DFT results

With MACE-MPA-0+D3(BJ) (machine-learned potential), we obtain for VTaSe5 (Pm) a mean atomic volume of 27.0 Å³/atom.
With DFT-PBEsol, we obtain for 3C-Ag a mean atomic volume of 16.6 Å³/atom. Experimentally, Ag (Fm-3m) has a volume of 16.87 Å³/atom (diffraction).
With PET-MAD-S 1.6 (machine-learned potential), we obtain for rock-salt CsF (Fm-3m) a mean atomic volume of 27.2 Å³/atom. Experiment gives it a volume of 27.11 Å³/atom (diffraction).
Calculations on Ge7Sn3 (Imm2) with GFN1-xTB (tight binding) yield a mean atomic volume of 26.4 Å³/atom.
With PET-OMat-S (machine-learned potential), we obtain for K4Na2MnCl8 (I4/mmm) a mean atomic volume of 30.5 Å³/atom.
With MACE-MPA-0 (machine-learned potential), we obtain for Zn2GeSiN4 (Pc) a mean atomic volume of 11.2 Å³/atom.
With DFT-PBEsol, we obtain for rock salt LiBr a mean atomic volume of 20.0 Å³/atom. Experimentally, LiBr (Fm-3m) has a volume of 20.81 Å³/atom (diffraction).
With PET-MAD-S 1.6 (machine-learned potential), we obtain for NbGe2 (P6222) a mean atomic volume of 16.1 Å³/atom.
Calculations on zinc-blende GaP (F-43m) with LAK yield a mean atomic volume of 21.0 Å³/atom. As measured, it has a volume of 20.24 Å³/atom (diffraction).
With PET-OMat-S (machine-learned potential), we obtain for GaTlTe2 (I4/mcm) a mean atomic volume of 32.5 Å³/atom. When GaTlTe2 (I4/mcm) is measured, the volume is 30.48 Å³/atom (diffraction).
With DFT-PBEsol, we obtain for SnSiO4 (I41/amd) a mean atomic volume of 10.7 Å³/atom.
With DFT-PBE, we obtain for Nb3TaO8 (Cmmm) a mean atomic volume of 11.9 Å³/atom.